Computed values

Crystal, Symmetry, System, Functional, Remark, Result, measured
ZrSnO3, Amm2, -, r²SCAN+rVV10, -, energy of formation -2.67 eV per atom, -
AgZn2BO4, I-42m, -, r²SCAN+rVV10, -, density 6.31 g/cm³; energy above competing phases 35 meV/atom; cohesive energy 4.67 eV/atom, -
Ba₃O₁₁Te₄, "P1̄, #2", -, HSE06, -, calculated band gap 4.53 eV, -
K2CuTaSe4, Fddd, -, DD-RSH-CAM with spin-orbit coupling, -, calculated band gap 3.75 eV, -
BaNiO₅Pr₂, "Immm, #71", -, r²SCAN+U, 4f moments left out, net moment 0.00 μB per atom, -
Ba₇LaO₁₆Sr₈, "R3̄m, #166", -, r²SCAN0, -, volume 18.6 Å³ per atom, -
BaCd₂, "Imma, #74", -, r²SCAN+rVV10, -, energy of formation -0.37 eV per atom, -
platinum monosulfide, "P4₂/m, #84", Co at an interstitial site, "the study of a defect (r²SCAN, against HSE06's band edges)", -, "defect's formation energy in mid-gap, under the growth that favours it 1.28 eV; interstitial's formation energy in mid-gap, from its element 1.13 eV", -
magnesium hafnate, "R3c, #161", -, "HSE06's gap, shifted by Allen-Heine-Cardona theory (r²SCAN) and a learned potential's expansion (of a structure that only it relaxed)", -, "band gap at 300 K, with r2SCAN's phonons 6.14 eV", -
HgCd2O3, R-3m, P on O's site, "the study of a defect (r²SCAN, against HSE06's band edges)", -, "defect's formation energy in mid-gap, under the growth that favours it 7.85 eV; defect's formation energy in mid-gap on its cheapest site, under the growth that favours it 5.90 eV", -
CaMnO₆Si₂, "C2/c, #15", -, r²SCAN+U, -, density 3.55 g/cm³; energy above competing phases 0 meV/atom, density = 3.52 g/cm³ (johannsenite)
BeHgSe₂, "I4̄2d, #122", -, r²SCAN+rVV10, -, density 6.92 g/cm³; energy above competing phases 31 meV/atom; cohesive energy 3.08 eV/atom, -
orthorhombic neodymium orthoferrite(121), -, -, r²SCAN+U+rVV10, -, surface energy 1.51 J/m², -
cubic BTO(100), "Pm3̄m, #221", -, band alignment in G0W0 (on r²SCAN's bands), from the mean of two faces 4.0 eV apart; the crystal distorts in a learned potential, ionisation energy by G0W0 5.73 eV; electron affinity by G0W0 2.40 eV, BaTiO3 (P4mm): electron affinity = 3.82 eV
Pd₃Pt₄(017), "Immm, #71", -, r²SCAN, "on (017), nearest to Pt", barrier to splitting adsorbed H2S in r2SCAN 0.08 eV; transition-state energy for splitting H2S in r2SCAN -0.843 eV, -
tetragonal strontium nickel tungstate, -, -, r²SCAN, -, largest atomic moment 1.66 μB; magnetisation 0.00 T; lead of parallel spins over the best other order -24 meV per magnetic atom, "ordered moment = 1.9 μB (for Ni, give or take 0.2, at 1.5 K, by neutron diffraction, on a powder)"
Pt₃Sc, "Amm2, #38", no spin, r²SCAN, -, energy of formation -1.02 eV per atom, "Pt3Sc (Pm-3m): formation enthalpy = -380 kJ/mol, or -0.98 eV/atom"
CaF2-type cobalt disilicide, -, F at an interstitial site, r²SCAN, -, volume that one added F atom takes up 14.8 Å³; change of the cell's net moment with one F atom added 0.00 μB, -
La₂MgO₂Se₂, "P4̄m2, #115", As dopant on a Se site, "r²SCAN, against HSE06's band edges", -, "defect's donor level, below the conduction-band bottom 2.55 eV; defect's acceptor level, above the valence-band top 1.54 eV; defect's deepest level, from the nearer band edge 1.54 eV", -
TlNb6Se8, P-3, -, r²SCAN+rVV10, -, shear modulus 56 GPa; Young's modulus 139 GPa, -
AlCNSi(112̄0), "P3m1, #156", -, band alignment in G0W0 (on r²SCAN's bands), -, ionisation energy by G0W0 6.80 eV; electron affinity by G0W0 at the most stable face 1.88 eV, -
Cu₂K₂S₄Zr, "C2/m, #12", -, r²SCANh, -, calculated least direct gap 0.72 eV; calculated band gap with spin-orbit coupling 0.72 eV; density 3.78 g/cm³; energy above competing phases -10 meV/atom, -
Ca3La3(BO3)5, P63mc, -, r²SCAN, -, shear modulus 61 GPa; Young's modulus 156 GPa, -
Fe₅Ir₃(112), "Cmmm, #65", -, r²SCAN, -, work function 4.52 eV, -